Calculated properties

crystal & space group & method & result & measured \\
\hline
EuMnO3 & Pnma & r²SCAN+rVV10 & calculated energy gap 0.0 eV & - \\
FeSi-type CoSi & - & AM05 & magnetization M 0.0 μB per atom & - \\
DyAs & Fm-3m & DFT-r2SCAN & V/N 24 Å³/atom & volume 24.14 Å³/atom (diffraction) \\
hexagonal GaN & - & optB88-vdW & G (polycrystalline average) 105 GPa; isotropic Young's modulus 263 GPa; orientation-averaged Poisson's ratio 0.248; stiffness matrix element C11 327 GPa; stiffness matrix element C12 114 GPa; stiffness matrix element C13 79.6 GPa & shear modulus 118 GPa, Young's modulus 308 GPa (single crystal), Poisson's ratio 0.18 (single crystal, 298 K), C11 390 GPa (wurtzite), C12 141 GPa (wurtzite, 300 K), C13 106 GPa (wurtzite) \\
alpha-Cs3Sb2Cl9 & P321, no. 150 & DFT-PBE & lattice constant a 7.856 Å; lattice parameter c 9.495 Å & a = 7.633, c = 9.345 Å (diffraction) \\
WCl4 & C2/m, no. 12 & DFT-PBEsol & V/N 25 Å³/atom & - \\
perovskite MgKF3 & Pm-3m, no. 221 & HSE06+D3 & lattice constant a 3.959 Å & a = 4 Å (perovskite) \\
beta-SrCN2 & - & DFT-HSE06 & V/N 17 Å³/atom & volume 17.12 Å³/atom (293 K, diffraction) \\